Simulation summary

With r²SCAN, we obtain for TaTiRu₂ [Pmma, No. 51] (+1% (010) biaxial strain) a volume of 15.6 Å³/atom.
With r²SCAN, we obtain for CuFe2IO6 [R3] (remark: not the ground state) a volume of 11.5 Å³/atom.
With r²SCAN, we obtain for calcium pyrotantalate [Fd-3m, No. 227] (+2% (001) biaxial strain) a volume of 13.3 Å³/atom. When unstrained Ca2Ta2O7 (Fd-3m) is measured, the volume is 12.67 Å³/atom (diffraction).
With N12, we obtain for ordered Sn₀.₆Si₀.₄ [R3m, No. 160] (+0.8% [11-20] uniaxial strain) a volume of 28.3 Å³/atom.
With HSE06, we obtain for Cu₂SnTe₃ [Imm2, No. 44] (+1.5% (010) biaxial strain) a volume of 29.6 Å³/atom.
With r2SCAN+D3(BJ), we obtain for YRu2Cd3 [P6/mmm] (at 20 GPa) a volume of 17.3 Å³/atom.
With r²SCAN, we obtain for RhNiAgIn3 [Amm2] (-1% biaxial strain in the (001) plane) a volume of 16.9 Å³/atom.
With HSE06, we obtain for Ca₃MoO₆ [C2/m, No. 12] a volume of 13.1 Å³/atom.
Calculations on RhPt₃ [Pm-3m, No. 221] (+2.4% (001) biaxial strain) with PET-OMat-S (machine-learned potential) yield a volume of 15.4 Å³/atom.
Calculations on carbon diselenide [R-3c, No. 167] (at a pressure of 1 GPa) with HSE06+D3 yield a volume of 28.5 Å³/atom.
Calculations on SrMg₂Au₂Pb₂ [R-3m, No. 166] with PET-MAD-S 1.6 (machine-learned potential) yield a volume of 24.9 Å³/atom.
Calculations on Sn₂In₂Te₅ [P-3m1, No. 164] (P-3m1 atomic arrangement with 0% mixed pairs) with r2SCAN+rVV10 yield a volume of 31.3 Å³/atom.
With r²SCAN, we obtain for MgCd₂ZnTe₄ [R3m, No. 160] (R3m atomic arrangement with 40% mixed pairs) a volume of 33.1 Å³/atom.
Calculations on CdMoN₂ [P6₃mc, No. 186] (-0.5% [0001] uniaxial strain) with PBEsol yield a volume of 11.7 Å³/atom.
With MACE-MPA-0 (machine-learned potential), we obtain for Nb₂W₅ [R-3m, No. 166] (-2% (11-20) biaxial strain) a volume of 16.3 Å³/atom.
Calculations on CuAgAl₂Te₄ [Aem2, No. 39] with LDA yield a volume of 28.2 Å³/atom.